DFT results

Ag5CuO8 (P-1) by r2SCAN+U => calculated density 6.92 g/cm3, formation energy with respect to competing phases 33 meV atom⁻¹, density of states at the Fermi energy 0.38 per eV per atom
tetragonal PbTeO3 by r²SCAN => formation energy from the elements -1.22 eV/atom
rhombohedral LiCuTiO3 (lithium copper titanium oxide) (R3c) by HSE => net magnetic moment μ 0.00 Bohr magnetons per atom
monoclinic NaCaTi2W2Co4GeAs5 (Pm) by r²SCAN => formation energy from the elements -0.54 eV/atom
trigonal Tb2ScSe3 (terbium scandium selenide) (P-3m1) by r²SCAN (remark: 4f moments left out) => net magnetic moment μ 0.00 Bohr magnetons per atom
Mg3Sb2Se6 (C2/m), (13-1) surface by r²SCAN => γ_surf 0.25 J/m²
orthorhombic K2Si2O5 (Pbcn) by HSE => volume per atom 16.6 Å3/atom [observed: K2Si2O5 (Cc): volume = 15.15 Å³/atom (150 K, diffraction)]
zinc-blende BAs, carriers: holes by a thermal average over PBEsol's bands (fitted to HSE06's, with spin-orbit coupling) => hole conductivity effective mass (HSE06 bands) 0.348 m₀
orthorhombic Sr3Bi2S5F2 (Imm2) by HSE => formation energy from the elements -1.94 eV/atom
TiRuIrAl (F-43m) by r²SCAN => bulk elastic modulus 246 GPa
rhombohedral Ca2Sc3N4 (calcium scandium nitride) (R-3m) by r²SCAN => formation energy from the elements -1.68 eV/atom
monoclinic Li3Nd2(BO3)3 (P2_1/c) by HSE (remark: 4f levels left out) => calculated smallest direct gap 6.52 eV
skutterudite RuSb3 by r²SCAN (remark: the magnetic order is undecided) => maximum on-site magnetic moment 0.08 Bohr magnetons, μ_0M 0.02 T, magnitude of the spin polarization at the Fermi level 3 %, energy of the lowest non-ferromagnetic order relative to the ferromagnetic state 0.0 meV per magnetic atom
trigonal ZnBe15O16 (zinc beryllium oxide) (P3m1), temperature: 300 by Boltzmann equation in r2SCAN => directionally averaged lattice contribution to the thermal conductivity at 300 K (DFT, r2SCAN) 59.0 W m-1 K-1, lowest directional κ_L at 300 K (r2SCAN, phonon BTE) 47.15 W m-1 K-1, κ_L,max/κ_L,min at 300 K (r2SCAN, BTE) 1.38, mean fractional phonon linewidth at T = 300 K from r²SCAN Boltzmann transport calculations 0.28 %
rhombohedral Ag3CuO2 (silver copper oxide) (R-3m) by r2SCAN+U => calculated bandgap 0.28 eV
rhombohedral MoOS (R3m) by r2SCAN+rVV10 => modulus of rigidity 51 GPa, tensile modulus 126 GPa
NbVO4 (C2/m) by r2SCAN+U => bulk elastic modulus 178 GPa
triclinic PbYBiZrO6(010) (P-1) by r2SCAN+rVV10 => ionization potential 4.95 eV
triclinic BaCrP2O7 (P-1) by r2SCAN+U => maximum on-site magnetic moment 3.09 Bohr magnetons, μ_0M 0.00 T, energy of the lowest non-ferromagnetic order relative to the ferromagnetic state -4 meV per magnetic atom
triclinic Rb24Th12Se37 (rubidium thorium selenide) (P1) by r2SCAN+rVV10 => formation energy from the elements -1.79 eV/atom
cubic ErZrRu2 intermetallic (Fm-3m), (111)-oriented surface by r2SCAN+U => γ_surf 2.27 J/m²
tetragonal BeSiSb2 (I-42d), carriers: holes by PBEsol, with the gap widened to HSE06's => ε_∞ (scissor-corrected to the HSE06 gap) 12.1, static dielectric constant ε_0 with a scissor correction to the HSE06 gap 12.5
cubic TaMo3Tc4 intermetallic (Im-3m) by GGA-PBEsol => calculated density 11.94 g/cm3, formation energy with respect to competing phases 84 meV atom⁻¹, density of states at the Fermi energy 0.94 per eV per atom
hexagonal BaPr3Cu4 intermetallic (P-6m2) by r2SCAN+rVV10 => modulus of rigidity 14 GPa, tensile modulus 36 GPa